First-principles data

compound & space group & case & theory & remark & result & lab value \\
\hline
monoclinic ordered Ge$_{0.25}$Si$_{0.75}$O$_{2}$ & P2/m, No. 10 & - & GW (G0W0 from PBE) & - & theoretical band gap 6.10 eV & - \\
K2PtC2 & P-3m1 & -1% biaxial strain in the (0001) plane & DFT (PBE) & - & strain normal to the (0001) plane 0.063 % & - \\
NbMoPt2 & Pmm2 & - & MACE-MPA-0 (machine-learned potential) & - & shear modulus (Hill average) 96.57 GPa; Young's modulus (Hill average) 256.9 GPa; Poisson's ratio (Hill average) 0.330; longitudinal speed of sound in a polycrystal 5.005 km/s; transverse speed of sound in a polycrystal 2.520 km/s; elastic Debye temperature 335.2 K & - \\
orthorhombic MgZnHgTe$_{3}$ & Imm2, No. 44 & -1% (001) biaxial strain & DFT (PBEsol) & - & volume 31.6 Å³/atom & - \\
tetragonal ordered Sn$_{0.5}$Ge$_{0.5}$ & I$\bar{4}$m2, No. 119 & - & DFT (PBEsol) & - & volume 22.5 Å³/atom & - \\
Ga4TeSe3 & P3m1 & at 2 GPa & PBEsol+D3(BJ) & - & hole mass (harmonic mean over directions) 0.122 m_e & - \\
hexagonal WS$_{2}$ & P6$_{3}$/mmc, No. 194 & +3% (0001) biaxial strain & HSE06@PBE & - & theoretical band gap 1.18 eV & unstrained WS2 (P63/mmc): band gap = 1.35 eV (indirect, bulk) \\
orthorhombic KBiHf$_{2}$O$_{6}$ & Pmm2, No. 25 & - & DFT (PBE) & - & electron effective mass 1.38 m_e & - \\
trigonal LaScO$_{3}$ & P3m1, No. 156 & - & WC & doubtful: it includes the strain energy of another functional's geometry & formation energy -3.52 eV/atom & - \\
monoclinic YAlTaNbO$_{8}$ & P2, No. 3 & ε_[010] = +1%, uniaxial & DFT (PBEsol) & - & hole mass (harmonic mean over directions) 2.012 m_e; energy relative to the unstrained cell 0.446 meV/atom; uniaxial stress, positive in tension 1.257 GPa & - \\
rhombohedral CdZnSn$_{2}$O$_{6}$ & R3, No. 146 & +0.75% (10$\bar{1}$0) biaxial strain & PBE0@PBE & - & theoretical band gap 3.77 eV & - \\
hexagonal LaY & P$\bar{6}$m2, No. 187 & P = 4 GPa & SCAN & - & density of states within about 0.2 eV of the Fermi level 1.332 states/eV per atom & - \\
monoclinic ordered Ge$_{0.75}$Si$_{0.25}$O$_{2}$ & P2/m, No. 10 & under biaxial strain of +2% in the (100) plane, other dimensions fixed & DFT (r2SCAN) & - & electron effective mass 0.28 m_e & - \\
tetragonal ordered Ta$_{0.5}$Nb$_{0.5}$Ru & P4/mmm, No. 123 & - & DFT (PBE) & - & lowest optical phonon at the zone centre (negative if imaginary) 105.2 cm⁻¹ & - \\
cubic Ba$_{2}$ZrHfO$_{6}$ & Fm$\bar{3}$m, No. 225 & - & optB88-vdW & doubtful: it includes the strain energy of another functional's geometry & formation energy -3.85 eV/atom & - \\
tetragonal LiOH & P4/nmm, No. 129 & under biaxial strain of +2% in the (001) plane, other dimensions fixed & DFT (r2SCAN) & - & electron effective mass 0.65 m_e & - \\
monoclinic Cs$_{6}$FeCoO$_{5}$ & Cm, No. 8 & - & PBE+U & - & volume 26.9 Å³/atom & - \\
CuIn & Pm-3m & - & DFT (PBE) & - & density 8.319 g/cm³; mean distance to the nearest neighbour 2.849 Å; lattice constant a 3.290 Å; shortest distance from Cu to another atom 2.849 Å & - \\
CaPb2 & P63/mmc & -1% biaxial strain in the (0001) plane & DFT (r2SCAN) & - & volume 31.8 Å³/atom & - \\
tetragonal Ca$_{2}$TiSiO$_{6}$ & P4/mmm, No. 123 & ε_[110] = +0.5%, uniaxial & SevenNet-l3i5+D3(BJ) (machine-learned potential) & - & energy relative to the unstrained cell 0.237 meV/atom; uniaxial stress, positive in tension 1.451 GPa & - \\
monoclinic In$_{6}$Se$_{7}$ & P2$_{1}$/m, No. 11 & P = 2 GPa & DFT (r2SCAN) & - & volume 25.2 Å³/atom & In6Se7 (P21) at ambient pressure: volume = 25.55 Å³/atom (diffraction) \\
Te & Pmma & - & PBE+D3(BJ) & doubtful & density of states within about 0.2 eV of the Fermi level 0.530 states/eV per atom; mean Fermi velocity 12.28 10⁵ m/s; energy relative to the C2/m structure 0.99 meV/atom & - \\
orthorhombic Hf$_{5}$Co$_{9}$As$_{7}$ & Amm2, No. 38 & - & DFT (PBE) & - & largest spin moment on one atom 1.360 μB & - \\
tetragonal AsGa$_{2}$AlN$_{4}$ & P$\bar{4}$2m, No. 111 & - & DFT (PBEsol) & without LO-TO splitting & highest zone-center phonon 636 cm-1 & - \\